Calculated properties

[GW (G0W0@LDA)] B4 ZnO: theoretical smallest direct gap = 2.301 eV [experiment: band gap = 3.2 eV (wurtzite)]
[PBE] K2NaScF6 (P4/mmm), -0.8% equibiaxial strain in (110): theoretical smallest direct gap = 4.937 eV
[AM05] Hf3ZrO8 (P-4m2), +0.8% equibiaxial strain in (100): theoretical smallest direct gap = 4.239 eV
[r2SCANh] GaAl2P3 (P3m1): theoretical smallest direct gap = 2.994 eV
[GFN1-xTB (tight binding)] GeC3Si6 (Cm), ε_biax = +2% in the (001) plane, all other strains zero (remark: doubtful: the gap is so narrow that the bands may be crossed or inverted): theoretical smallest direct gap = 0.207 eV
[WC] Hf3TiO8 (Cmmm): theoretical smallest direct gap = 1.680 eV
[PBE0@PBE] In2GaBP4 (Pm): theoretical smallest direct gap = 1.617 eV
[HSE06] Al3PAs2 (P3m1): theoretical smallest direct gap = 2.861 eV
[GW (G0W0@PBE)] cubic SrHfO3 (Pm-3m): theoretical smallest direct gap = 5.951 eV [experiment: SrHfO3 (Pnma): band gap = 6.1 eV (film, spectroscopic ellipsometry)]
[LDA] MgZn4O5 (R3m), +1.5% equibiaxial strain in (0001): theoretical smallest direct gap = 0.779 eV [experiment: Zn0.8Mg0.2O (alloy, Fm-3m): smallest direct gap = 4.73 eV (film, abstract says band gap)]
[LDA] CdZn2O3 (P3m1) (remark: doubtful: the gap is so narrow that the bands may be crossed or inverted): theoretical smallest direct gap = 0.056 eV
[HSE06@PBE] Ge2SeTe (Cm), uniaxial [010] strain of -0.75%: theoretical smallest direct gap = 0.977 eV